First-principles data

Crystal & Symmetry & Case & expt. & Theory & Remark & Result \\
\hline
Al2B2N3P & Cm & (010) surface, 6.7 Å film & - & r2SCAN meta-GGA & doubtful: it includes the strain energy of another functional's geometry & γ$_{surf}$ 0.89 J/m² \\
chromium silicide CrSi$_{2}$ & I4/mmm, No. 139 & (110) facet, 8.6 Å thin film & - & r2SCAN meta-GGA & doubtful & density of states N(E) averaged over approximately E$_{F}$ ± 0.2 eV 0.608 states/eV per atom \\
NbW$_{3}$ intermetallic & P4/mmm, No. 123 & neutral tungsten vacancy (V$_\text{W}$) (next to 8 W), 32 atoms/cell & - & DFT (PBEsol) & - & density of states N(E) averaged over approximately E$_{F}$ ± 0.4 eV 0.572 states/eV per atom \\
alpha-LiAlO2 & R-3m & (11-20) surface, 8.5 Å film & - & DFT (PBE) & - & ionization energy 5.88 eV \\
SiGe$_{5}$C$_{6}$ & P31m, No. 157 & nitrogen-on-carbon substitution (N$_\text{C}$) (site 2 of 3), 1 out of 18 & - & AM05 & doubtful: it includes the strain energy of another functional's geometry & substitution energy E$_{sub}$ 0.59 eV \\
WSiGe & Pmmn & (010) surface, 12.1 Å film & - & DFT (PBE) & - & average nearest-neighbor distance ⟨d$_{NN}$⟩ 2.618 Å; extent of the slab's atomic coordinates along the surface normal 11.10 Å; minimum distance between any two atoms 2.509 Å \\
B1 ScN & - & - & formation enthalpy -297.9 kJ/mol (NaCl type, 298 K) & PW91 & doubtful: it includes the strain energy of another functional's geometry & ΔE$_{f}$ -1.97 eV atom⁻¹ \\
ordered Mg$_{0.5}$Cd$_{0.5}$Te & P3m1, No. 156 & bismuth-on-tellurium substitution (Bi$_\text{Te}$) (next to 3 Cd and 1 Mg), 1 out of 18 & - & DFT (PBEsol) & - & substitution energy E$_{sub}$ 2.06 eV \\
ordered MoS$_{1.5}$Se$_{0.5}$ & P2/m, No. 10 & two-dimensional (2D) nanosheet, 1-layer slab & - & r2SCAN meta-GGA & - & hole effective mass m$_{h}$* harmonically averaged over directions 0.593 mₑ \\
AgBiOTe & P4/nmm & (100) surface, 8.1 Å film & - & SevenNet-l3i5 (machine-learned potential) & - & γ$_{surf}$ 0.31 J/m² \\
YInN2 & P4/mmm & (110) surface, 7.1 Å film & - & DFT (PBEsol) & - & density of states N(E) averaged over approximately E$_{F}$ ± 0.2 eV 0.075 states/eV per atom \\
CoFe intermetallic & Cmmm, No. 65 & - & CoFe (Pm-3m): net moment 2.42 μB/atom (at room temperature, by vibrating sample magnetometry, on an annealed powder) & DFT (PBEsol) & - & total magnetic moment per atom 2.14 μB/atom \\
Cr$_{2}$Nb$_{2}$CN & P2$_{1}$/m, No. 11 & neutral chromium vacancy (V$_\text{Cr}$) (next to 1 C), 24-atom supercell, referenced to the pure elements & - & DFT-LDA & doubtful: it includes the strain energy of another functional's geometry & formation energy E$_{f}$ 3.60 eV \\
Si$_{4}$Ge$_{3}$C & P$\bar{4}$3m, No. 215 & - & - & PET-OMat-S (machine-learned potential) & - & G$_{VRH}$ 50.60 GPa; VRH-averaged elastic modulus E 128.1 GPa; E$_{mix}$ (ref. SiGe and SiC, both F$\bar{4}$3m) 251.9 meV/atom; Poisson's ratio from the Hill-averaged bulk and shear moduli 0.266; hardness (Vickers, empirical estimate) 7.641 GPa; polycrystalline longitudinal sound velocity 6.415 km s⁻¹ \\
NiLaBP(100) slab & P4/nmm, No. 129 & 6.0 Å thin film & - & r2SCAN meta-GGA & - & WF 3.44 eV \\
PtAg intermetallic & P$\bar{6}$m2, No. 187 & (11$\bar{2}$0) facet, 7.0 Å thin film & - & PBEsol+SOC & - & density of states N(E) averaged over approximately E$_{F}$ ± 0.2 eV 0.647 states/eV per atom \\